First-principles data

Formula; Symmetry; Case; experiment; Functional; Result
Sr2ScCrAsO3; P4/nmm; -; -; DFT-r2SCAN; ΔH_f -2.59 eV per atom
stannite CuZn2InS4; No. 121; -; -; AMSET without the carriers' screening of phonons (r2SCAN's bands fitted to HSE06's, with spin-orbit coupling); "AMSET electron drift mobility at T = 600 K 108 cm2/V·s; AMSET-calculated power factor (PF) at 600 K, maximised over electron concentration 4.6 μW/(cm K²); AMSET-predicted Seebeck coefficient α at 600 K for 10¹⁹ cm⁻³ electron doping -186 μV/K; maximum figure of merit zT under electron doping at 600 K using an assumed lattice thermal conductivity 0.23; electron mobility μ_e at 600 K along the second-highest-mobility axis (AMSET) 109 cm2/V·s; electron POP scattering rate at 600 K (undoped crystal) 72.9 per ps"
MnCr2O4; Fd-3m; (100) surface; -; r2SCAN+U; ionization potential 4.88 eV
BaZnOTe; No. 63; -; -; DFT-HSE06; calculated E_gap 2.49 eV
GaPSe2S2(10-1) slab; No. 5; -; -; DFT-r2SCAN; ionization potential 6.33 eV
K3SnTe3; P21/c; -; -; r2SCAN+rVV10; calculated E_gap 1.62 eV
TiPN3; No. 15; -; -; DFT-HSE06; calculated E_gap 1.66 eV
Ca4MnSe5; I-4; -; -; r2SCAN+rVV10; "d_33,max 16.69 pC/N; highest longitudinal piezoelectric stress constant 0.34 C/m²; max. clamped-film piezoelectric constant e31,f 0.39 C/m²; hydrostatic piezoelectric coefficient d_h 0.0 pC/N; max. piezoelectric shear coefficient d_shear 30.8 pC/N"
BaSrTa2O7; No. 71; -; -; DFT-HSE06; calculated smallest direct band-gap energy E_g,dir 4.21 eV
Hf6In2N(20-21) slab; No. 164; -; -; DFT-r2SCAN; work function φ 4.07 eV
Co3Sn2; No. 62; -; -; r2SCAN, from the optical spectrum; free-carrier plasma energy 3.59 eV
orthorhombic BaCO3; No. 62; -; thermal conductivity 2.3 W/(m K) (polycrystal, 99% dense, 308 K, steady state); DFT-r2SCAN; "r2SCAN phonon thermal conductivity in the a direction at 300 K from Boltzmann transport theory 2.38 W/(m·K); phonon thermal conductivity along b at 300 K from r²SCAN Boltzmann transport calculations 2.64 W/(m·K); r2SCAN BTE lattice thermal conductivity along c at 300 K 2.61 W/(m·K); mean free path above which phonons carry half of the heat at 300 K (Boltzmann transport, r²SCAN) 13.0 nm; isotope-pure κ_ph at T = 300 K, averaged over directions (BTE, r2SCAN) 2.56 W/(m·K); τ_4ph⁻¹/τ_tot⁻¹ for heat-carrying modes (r2SCAN-BTE, T = 300 K) 18.5 %"